First-principles data

Task: estimate the DFT (PBE) result for LiAg3Cl4 in P-43m (-3% biaxial strain in the (001) plane).
Answer: volume 25.5 Å³/atom

Task: estimate the DFT (PBE) result for NbMo₃N₄ in C2/m, #12.
Answer: density of states within about 0.2 eV of the Fermi level 0.475 states/eV per atom

Q: What does PET-OMat-S (machine-learned potential) give for WMoN₂ in Pmma, #51 ((010) plane strained biaxially by +1.2%)?
A: The volume is 10.3 Å³/atom.

Q: What does GFN1-xTB (tight binding) give for SiGe₃ in P4̄m2, #115?
A: The volume is 23.7 Å³/atom.

Q: What does vdW-DF2 give for TiHf₂NbO₈ in Cmm2, #35 (applied [001]–[100] shear of +1.5%)?
A: The largest spin moment on one atom is 0.440 μB.

Q: What does DFT (PBE) give for ScHf₂Nb in Pmm2, #25?
A: The density of states within about 0.2 eV of the Fermi level is 0.941 states/eV per atom and the mean Fermi velocity is 2.898 10⁵ m/s.

Q: What does DFT (PBEsol) give for a free-standing 2D crystal of tungsten(IV) telluride?
A: The work function is 4.43 eV.

In the lab, Sb2Se3 (Pnma) shows a = 11.788, b = 3.979, c = 11.635 Å (300 K, powder XRD, on the paper's own axes). In the lab, unstrained Sb2Se3 (orthorhombic, Pnma) shows a density of 5.8 g/cm³.
Q: What does r²SCAN+D3(BJ) give for orthorhombic diantimony triselenide ((100) plane strained biaxially by -2.25%)?
A: The lattice constant a is 12.32 Å, the lattice constant b is 3.896 Å, the lattice constant c is 11.27 Å, the density is 5.899 g/cm³, the mean distance to the nearest neighbour is 2.651 Å and the shortest distance from Sb to its first shell of neighbours is 2.609 Å.

Task: estimate the SevenNet-l3i5 (machine-learned potential) result for CdZn2In2O6 in R3m.
Answer: lowest optical phonon at the zone centre (negative if imaginary) 42.98 cm⁻¹

Task: estimate the SevenNet-l3i5 (machine-learned potential) result for RbLiSe in F4̄3m, #216 (remark: doubtful: the cell is unstable against strain in DFT).
Answer: elastic constant C11 36.55 GPa, elastic constant C12 15.02 GPa and elastic constant C44 -46.79 GPa

Task: estimate the DFT-LDA result for KAg₂PS₄ in I4̄2m, #121.
Answer: lowest optical phonon at the zone centre (negative if imaginary) 13.77 cm⁻¹

Q: What does DFT-LDA give for lanthanum orthoarsenate in I4₁/amd, #141 (P = 8 GPa)?
A: The static dielectric constant is 9.9.

Task: estimate the PBEsol0 result for CdHgSe₂ in P4̄m2, #115.
Answer: computed band gap 0.90 eV

Task: estimate the DFT (PBEsol) result for Ga₄AlP₅ in I4̄, #82 (using the Ga₄AlAs₅ cell parameters).
Answer: hole mass (harmonic mean over directions) 0.175 m_e

Q: What does PET-MAD-S 1.6+D3(BJ) (machine-learned potential) give for LiHgP in F4̄3m, #216 ((111) plane strained biaxially by +3%)?
A: The volume is 19.4 Å³/atom.

Q: What does PET-OMat-S (machine-learned potential) give for InGa₂Al₃N₆ in P3m1, #156?
A: The formation energy is -0.84 eV/atom.